DFT results

ordered Ge0.5Si0.5O2 (P2) (fixed SnSiO4 cell) was studied in DFT (LDA), where its calculated minimum direct band gap equals 3.912 eV.
C2GeTi (P63mc) was studied in PET-MAD-S 1.6 (machine-learned potential), where its elastic stiffness c44 equals 63.40 GPa.
Within PET-OMat-S (machine-learned potential), HgPb2SeTe2 (P-3m1) (remark: without LO-TO splitting) is found to have a highest optical phonon frequency at Γ of 121 cm-1.
Within DFT-PBE, NbAl5 (R-3c) is found to have an electronic DOS in a window of about ±0.4 eV centered on the Fermi energy of 0.297 states/eV per atom.
Within DFT-PBEsol, K2LaAlTe4 (C2/m) (remark: doubtful) is found to have an electron effective mass of 0.44 m_e.
An ultrathin sheet of ordered AlSe0.5S0.5 (-1% equibiaxial in-plane strain) was studied in DFT-r2SCAN, where its E_vac − E_CBM equals 3.87 eV.
MnNi2Pt (Pmmm) ([001] axis strained uniaxially by -1%) was studied in DFT-PBE, where its V/N equals 12.8 Å^3/atom.
Within DFT-r2SCAN, Al3As2Sb (Cm) is found to have an orientationally averaged effective hole mass (harmonic average) of 0.253 m_e.
Within DFT-PBE, O4VW (Cmmm) (spins antiparallel between neighbouring (110) planes) is found to have a V/N of 10.8 Å^3/atom.
Within DFT-PBEsol, O5STi (Pnma) (+0.8% biaxial strain parallel to (001)) is found to have an E_strained − E_unstrained of 0.770 meV per atom and a mean biaxial stress (tension positive) of 1.446 GPa.
AgS2Zr (R3m) was studied in revPBE, where its electronic DOS in a window of about ±0.2 eV centered on the Fermi energy equals 0.436 states/eV per atom and its ⟨vF⟩ equals 4.444 10⁵ m/s.
Within DFT-PBE, cubic perovskite BaO3Zr (+1.6% biaxial strain parallel to (110)) is found to have a V/N of 15.5 Å^3/atom. When unstrained BaO3Zr (Pm-3m) is measured, the volume is 14.73 Å³/atom (diffraction).